orthorhombic NaFeF3 in Cmcm, #63 was studied in PBE, where its lattice constant a equals 3.149 Å, its lattice constant b equals 10.44 Å, its lattice constant c equals 7.474 Å, its density equals 3.673 g/cm³, its mean distance to the nearest neighbour equals 2.142 Å and its shortest distance from Na to its first shell of neighbours equals 2.333 Å. Experiment gives it a = 3.138, b = 10.209, c = 7.459 Å (on the paper's own axes). Within PBE, tetragonal Tm7Co4InGe12 in P4/m, #83 is found to have a lattice constant a of 10.30 Å and a lattice constant c of 4.168 Å. Within PBEsol, cubic double perovskite Sr2NiMoO6 is found to have a lattice constant a of 7.814 Å, a density of 5.930 g/cm³, a mean distance to the nearest neighbour of 2.089 Å, a shortest distance from Sr to its first shell of neighbours of 2.763 Å and a longest distance from Sr to its first shell of neighbours of 2.763 Å. Within r2SCAN, AlIn2GaAs4 in P-42m (+0.8% uniaxial strain along [001]) is found to have a lattice constant a of 5.859 Å, a lattice constant c of 5.959 Å, a density of 5.082 g/cm³, a mean distance to the nearest neighbour of 2.516 Å, a shortest distance from Al to its first shell of neighbours of 2.479 Å and a longest distance from Al to its first shell of neighbours of 2.479 Å. Within r2SCAN, monoclinic Ga2NAs in Cm, #8 is found to have a lattice constant a of 13.39 Å, a lattice constant b of 3.590 Å, a lattice constant c of 8.581 Å, a density of 5.730 g/cm³, a mean distance to the nearest neighbour of 2.121 Å and a β of the conventional cell of 105.7 °. trigonal W2N in P-31m, #162 (+2% (0001) biaxial strain) was studied in PBE, where its lattice constant a equals 5.285 Å, its lattice constant c equals 4.714 Å, its density equals 16.68 g/cm³, its mean distance to the nearest neighbour equals 2.093 Å, its shortest distance from W to its first shell of neighbours equals 2.079 Å and its longest distance from W to its first shell of neighbours equals 2.139 Å. Measurements on unstrained W2N (cubic, Fm-3m) find a density of 17.7 g/cm³. Within PBE, monoclinic Pt5Pd2NiSi8 in Pm, #6 (uniaxial [010] strain of +1.2%) is found to have a lattice constant a of 5.964 Å, a lattice constant b of 3.613 Å, a lattice constant c of 11.12 Å, a density of 10.20 g/cm³, a mean distance to the nearest neighbour of 2.417 Å and a shortest distance from Pt to its first shell of neighbours of 2.372 Å. Within PBEsol, PtPdGeSi in Pm is found to have a lattice constant a of 5.676 Å, a lattice constant b of 3.568 Å, a lattice constant c of 6.069 Å, a density of 10.87 g/cm³, a mean distance to the nearest neighbour of 2.458 Å and a β of the conventional cell of 90.01 °.